optB88-vdW//rev-vdW-DF2 predicts that orthorhombic PtF6 (remark: open d shells are described poorly without a U; only collinear orders in a small cell were searched) has a M_tot per f.u. of 2 μ_B and a maximum magnetic moment on an individual atom of 0.83 μ_B.
r2SCAN+rVV10//rev-vdW-DF2 predicts that CdCl2-type NiI2 (R-3m) (remark: open d shells are described poorly without a U; only collinear orders in a small cell were searched) has a M_tot per f.u. of 0.00 μ_B and a maximum magnetic moment on an individual atom of 1.39 μ_B. As measured, it has an ordered moment of 1.6 μB (for Ni, 4.2 K, neutron diffraction).
r2SCAN+rVV10//rev-vdW-DF2 predicts that MoCl5 (P-1) (remark: has imaginary modes; open d shells are described poorly without a U; only collinear orders in a small cell were searched) has a M_tot per f.u. of 1 μ_B and a maximum magnetic moment on an individual atom of 0.86 μ_B.
RPBE//rev-vdW-DF2 predicts that Nb3Br8 (R-3m) (remark: open d shells are described poorly without a U; only collinear orders in a small cell were searched) has a M_tot per f.u. of 0.00 μ_B and a maximum magnetic moment on an individual atom of 0.17 μ_B.
RPBE//rev-vdW-DF2 predicts that Ti4O7 (P-1) (remark: open d shells are described poorly without a U; only collinear orders in a small cell were searched) has a M_tot per f.u. of 0.84 μ_B and a maximum magnetic moment on an individual atom of 0.29 μ_B.
optB88-vdW//rev-vdW-DF2 predicts that B13N2 (R-3m) (remark: has imaginary modes; only collinear orders in a small cell were searched) has a M_tot per f.u. of 0.97 μ_B and a maximum magnetic moment on an individual atom of 0.40 μ_B.
RPBE//rev-vdW-DF2 gives rutile NiF2 (remark: open d shells are described poorly without a U; only collinear orders in a small cell were searched) a M_tot per f.u. of 0.00 μ_B and a maximum magnetic moment on an individual atom of 1.64 μ_B. Measurements on it find an ordered moment of 2 μB (tetragonal, for Ni, 23 K).
rev-vdW-DF2 gives tetragonal rutile VO2 (remark: has imaginary modes; open d shells are described poorly without a U; only collinear orders in a small cell were searched) a M_tot per f.u. of 1 μ_B and a maximum magnetic moment on an individual atom of 1.00 μ_B.
r2SCAN+rVV10//rev-vdW-DF2 gives WCl3 (R-3) (remark: has imaginary modes; open d shells are described poorly without a U; only collinear orders in a small cell were searched) a M_tot per f.u. of 0.00 μ_B and a maximum magnetic moment on an individual atom of 0.68 μ_B.
r2SCAN+rVV10//rev-vdW-DF2 predicts that PdO2 (P42/mnm) (remark: has imaginary modes; open d shells are described poorly without a U; only collinear orders in a small cell were searched) has a M_tot per f.u. of 0.23 μ_B and a maximum magnetic moment on an individual atom of 0.11 μ_B.
rev-vdW-DF2 predicts that V3Al (Pm-3n) (remark: has imaginary modes; only collinear orders in a small cell were searched) has a M_tot per f.u. of 0.74 μ_B and a maximum magnetic moment on an individual atom of 0.23 μ_B.
r2SCAN+rVV10//rev-vdW-DF2 gives NbI3 (P6_3/mcm) (remark: has imaginary modes; open d shells are described poorly without a U; only collinear orders in a small cell were searched) a M_tot per f.u. of 0.00 μ_B and a maximum magnetic moment on an individual atom of 1.17 μ_B.
rev-vdW-DF2 predicts that MoBr3 (P6_3/mcm) (remark: has imaginary modes; open d shells are described poorly without a U; only collinear orders in a small cell were searched) has a M_tot per f.u. of 0.00 μ_B and a maximum magnetic moment on an individual atom of 1.95 μ_B.
rev-vdW-DF2 predicts that C15 ZrZn2 (Fd-3m) (remark: only collinear orders in a small cell were searched) has a M_tot per f.u. of 0.80 μ_B and a maximum magnetic moment on an individual atom of 0.66 μ_B.
r2SCAN+rVV10//rev-vdW-DF2 predicts that V6O13 (C2/m) (remark: open d shells are described poorly without a U; only collinear orders in a small cell were searched) has a M_tot per f.u. of 4 μ_B and a maximum magnetic moment on an individual atom of 0.95 μ_B.
optB88-vdW//rev-vdW-DF2 gives β-TiCl3 (P6_3/mcm) (remark: has imaginary modes; open d shells are described poorly without a U; only collinear orders in a small cell were searched) a M_tot per f.u. of 0.17 μ_B and a maximum magnetic moment on an individual atom of 0.14 μ_B.
rev-vdW-DF2 gives Zr5Al3 (I4/mcm) (remark: only collinear orders in a small cell were searched) a M_tot per f.u. of 0.54 μ_B and a maximum magnetic moment on an individual atom of 0.11 μ_B.
rev-vdW-DF2 gives Ni4N (Pm-3m) (remark: only collinear orders in a small cell were searched) a M_tot per f.u. of 1.44 μ_B and a maximum magnetic moment on an individual atom of 0.65 μ_B.
optB88-vdW//rev-vdW-DF2 predicts that O1-CoO2 (P-3m1) (remark: has imaginary modes; open d shells are described poorly without a U; only collinear orders in a small cell were searched) has a M_tot per f.u. of 0.77 μ_B and a maximum magnetic moment on an individual atom of 0.57 μ_B.
r2SCAN+rVV10//rev-vdW-DF2 gives RuBr3 (P6_3/mcm) (remark: has imaginary modes; open d shells are described poorly without a U; only collinear orders in a small cell were searched) a M_tot per f.u. of 0.25 μ_B and a maximum magnetic moment on an individual atom of 0.16 μ_B. Experiment gives RuBr3 (BiI3-type honeycomb, R-3) an ordered moment of 0.74 μB (for Ru, 3 K, neutron powder diffraction).
optB88-vdW//rev-vdW-DF2 predicts that WOI3 (Pnnm) (remark: open d shells are described poorly without a U; only collinear orders in a small cell were searched) has a M_tot per f.u. of 0.00 μ_B and a maximum magnetic moment on an individual atom of 0.67 μ_B.
RPBE//rev-vdW-DF2 gives MoF5 (C2/m) (remark: has imaginary modes; open d shells are described poorly without a U; only collinear orders in a small cell were searched) a M_tot per f.u. of 0.00 μ_B and a maximum magnetic moment on an individual atom of 0.74 μ_B.
optB88-vdW//rev-vdW-DF2 gives PdF3 (R-3c) (remark: open d shells are described poorly without a U; only collinear orders in a small cell were searched) a M_tot per f.u. of 0.73 μ_B and a maximum magnetic moment on an individual atom of 0.51 μ_B. Experimentally, PdF3 (R-3) has an ordered moment of 1.75 μB (powder, for Pd, neutron diffraction).
RPBE//rev-vdW-DF2 predicts that alpha-Co2Si (remark: a lower electronic state may exist; only collinear orders in a small cell were searched) has a M_tot per f.u. of 0.64 μ_B and a maximum magnetic moment on an individual atom of 0.44 μ_B.